Computed values

(100)-oriented orthorhombic Ca3Pt2Au surface (space group Cmmm), 4.9 Å thick
functional: DFT-PBEsol
remark: doubtful
work function φ: 2.73 eV

(110)-oriented cubic MgLaCuZn surface (space group F-43m), 9.7 Å thick
functional: MS-PBEl
work function φ: 2.82 eV

Nb4W5 (space group I4/mmm), (100) surface, 14.4 Å film
functional: r2SCAN+D3(BJ)-ATM
work function φ: 3.94 eV

Ti2Pt2In, (100) film, about 7 Å thick (on the ordered crystal's own axes), with Au for the outermost Pt
functional: hybrid DFT (HSE06)
work function φ: 4.48 eV

Heusler ScPd2In (space group Fm-3m), (110) surface, 4.6 Å film
functional: hybrid DFT (HSE06)
work function φ: 3.79 eV

CaLaCuGa, film with its surfaces parallel to the (110) planes, ~10 Å thick, outermost Ca replaced by Ba
functional: hybrid DFT (HSE06)
work function φ: 2.28 eV

(010)-oriented orthorhombic Hf3Pt2PdZnIn2 surface (space group Amm2), 19.3 Å thick
functional: r2SCAN+SOC
work function φ: 4.34 eV

Zr3Se, film with its surfaces parallel to the (110) planes, ~8 Å thick, outermost Zr replaced by Sn
functional: DFT-PBEsol
work function φ: 4.28 eV

CuInSn (space group P4/nmm), (100) surface, 11.2 Å film
functional: r2SCAN+D3(BJ)
work function φ: 4.35 eV

(010)-oriented orthorhombic Hf2NbAl surface (space group Cmcm), 4.9 Å thick
functional: DFT (r2SCAN)
work function φ: 3.44 eV

D024 TiPt3 (space group P63/mmc), (0001) surface, 6.7 Å film
functional: DFT-PBEsol
work function φ: 5.28 eV
observed: TiPt3 (Pm-3m): work function 5.02 eV (single crystal, (111) face, ultraviolet photoelectron spectroscopy)

MgTiIrPt (space group I-4m2), (100) surface, 4.1 Å film
functional: r2SCAN+SOC
work function φ: 4.22 eV